Computed values

* rhombohedral CdHfO₃ (space group R3c, No. 161): DFT (r2SCAN) ΔHf -2.76 eV/atom
* monoclinic O₂Zr (space group P2₁/c, No. 14), under biaxial strain of -4.5% in the (001) plane, other dimensions fixed: vdW-DF-cx calculated energy gap 3.74 eV; vs measured: unstrained O2Zr (P21/c): band gap 5.3 eV
* Pb2SeTe (space group R-3m), +1% biaxial strain in the (0001) plane: DFT (r2SCAN) ΔE vs. the undeformed cell 1.291 meV per atom, mean biaxial stress (tension positive) 0.666 GPa
* CuSnP2 (space group I-42d): MACE-MPA-0 (machine-learned potential) bulk modulus 62 GPa
* tetragonal HfO₆SrTi₂ (space group P4/mmm, No. 123): DFT-PBEsol atomic volume 11.3 Å^3/atom
* monoclinic Ag₂CrF₁₄Zr₂ (space group C2, No. 5): PBE+U ΔHf -3.17 eV/atom
* tetragonal ordered InP₀.₅As₀.₅ (space group P4̄m2, No. 115): GFN1-xTB (tight binding) minimum optical phonon frequency ω_min at the Γ point (imaginary modes negative) 33.24 cm-1
* trigonal NbSe₄Sn (space group P3̄m1, No. 164): PBE+D3(BJ) N(E) within ~0.2 eV of EF 0.378 states/eV per atom
* monoclinic BiS₃Sb (space group C2, No. 5): PET-MAD-S 1.6 (machine-learned potential) (remark: doubtful: it relaxed to a cell whose proportions differ from the given one's by over 8%) atomic volume 28.4 Å^3/atom
* hexagonal AlPdY: DFT-PBE a 7.174 Å, unit-cell parameter c 4.059 Å, crystal density 6.122 g/cm3, avg. NN distance rNN 2.787 Å, distance from yttrium to the closest atom in its first coordination shell 2.962 Å, maximum distance from Y to its first-shell neighbors 3.292 Å; vs measured: a = 7.22, c = 3.943 Å (300 K, X-ray powder diffraction)
* hexagonal N₆NbTa₄V (space group P6̄, No. 174), 7.5 GPa: DFT-PBEsol N(E) within ~0.4 eV of EF 0.185 states/eV per atom
* GaAl2BN4 (space group Pm): hybrid DFT (HSE06) calculated minimum direct band gap 4.522 eV